With r2SCAN, we obtain for NiAg₂Si in I4̄m2, #119 (remark: doubtful: it relaxed to a cell whose proportions differ from the given one's by over 8%; without LO-TO splitting) a highest-frequency Γ mode without LO–TO splitting of 210 cm^-1.
Calculations on hexagonal zinc telluride in P6₃mc, #186 (+1.5% uniaxial strain along [11-20]) with PBEsol (remark: without LO-TO splitting) yield a highest-frequency Γ mode without LO–TO splitting of 183 cm^-1. When unstrained ZnTe (zinc blende, F-43m) is measured, the highest zone-centre phonon is 177 cm⁻¹ (single crystal, 300 K, off-resonance Raman).
Calculations on W₄VRu in P4/mmm, #123 with SevenNet-0 (machine-learned potential) (remark: without LO-TO splitting) yield a highest-frequency Γ mode without LO–TO splitting of 222 cm^-1.
Calculations on RbMgInF₄ in I4mm, #107 with SevenNet-l3i5 (machine-learned potential) (remark: without LO-TO splitting) yield a highest-frequency Γ mode without LO–TO splitting of 441 cm^-1.